{"formula": "WAlO4", "sg": "C2/m", "case": "(010) in-plane biaxial strain of +0.5%", "xc": "HSE", "a-axis length [Å]": 9.142, "lattice parameter b [Å]": 5.691, "c-axis lattice parameter [Å]": 4.575, "density [g cm⁻³]": 7.676, "average nearest-neighbor distance [Å]": 1.905, "minimum first-shell distance around W [Å]": 1.906, "measured": "WAlO4 (C2/m): a = 9.069, b = 5.705, c = 4.541 Å (X-ray diffraction, on the paper's own axes); unstrained WAlO4 (C2/m): density 7.69 g/cm³ (single crystal)"}
{"formula": "TaWSe2Te2", "sg": "P3m1", "case": "-1% biaxial strain in the (0001) plane", "xc": "r2SCAN+rVV10", "a-axis length [Å]": 3.457, "c-axis lattice parameter [Å]": 13.67, "density [g cm⁻³]": 9.132, "average nearest-neighbor distance [Å]": 2.623, "minimum first-shell distance around Se [Å]": 2.554, "d_max from Se to its first coordination shell [Å]": 2.570}